Computed values

Crystal	Symmetry	Theory	Result	expt.
Ca2BCF3	Cmce, no. 64	HSE	calculated minimum direct band gap 1.85 eV	-
Na3YF6	P2_1, no. 4	r²SCAN	magnetization M 0.0 μB/atom	-
CsGaO2	Fd-3m, no. 227	r²SCAN	density 5.23 g/cm³	-
RbCrO2	R-3m, no. 166	r2SCAN+U+rVV10	heat of formation -2.0 eV/atom	-
HfZrO2Se2	P4mm, no. 99	r²SCAN	magnetization M 0.0 μB/atom	-
Rb2K2I	P4/nmm, no. 129	r2SCAN+rVV10	V/N 68 A^3/atom	-
Ba4Sb2ICl	R-3m, no. 166	an optimally tuned hybrid (PBE-based, with a spin-orbit correction)	calculated E_g^dir − E_g (optimally tuned hybrid) 0.20 eV	-
CaAgCd	Pnma, no. 62	r2SCAN, from the optical spectrum	free-carrier plasma frequency ω_p 4.75 eV	-
B1 ScSb	-	r2SCAN+rVV10	heat of formation -1.1 eV/atom	formation enthalpy = -224 kJ/mol (298 K, direct synthesis calorimetry)
Pt2ZrAl	P63/mmc	GGA-PBEsol	square-wire resistivity ρ (w = 8 nm, T = 300 K) 35.3 μΩ cm	-
Y2Sc3Pt2	C2/c, no. 15	r²SCAN	Fermi speed 1.68 10⁵ m/s	-
CeNi2	I4/mmm, no. 139	GGA-PBE	V/N 17 A^3/atom	CeNi2 (Fd-3m): volume = 15.87 Å³/atom (diffraction)
Cu2ZrGa	Fm-3m, no. 225	PBEsol with the coupling to phonons	electronic specific heat coefficient γ 4.28 mJ/(mol K²)	-
LiY2RuI2	P-3m1, no. 164	r2SCAN+rVV10	heat of formation -0.9 eV/atom	-
Rb2RhInH6	Fm-3m, no. 225	DD-r2SCANH with spin-orbit coupling	energy by which the lowest direct gap exceeds the band gap with the DD-r2SCANH functional 0.00 eV	-
NaMnSb	P4/nmm, no. 129	r²SCAN	maximum eigenvalue of the hole effective-mass tensor 4.89 m_0; hole DOS mass 2.35 m_0; energy separation between the highest and second-highest valence bands at the VBM k-point 0.00 eV; minimum VB1–VB2 splitting over states near the VBM 0.00 eV	-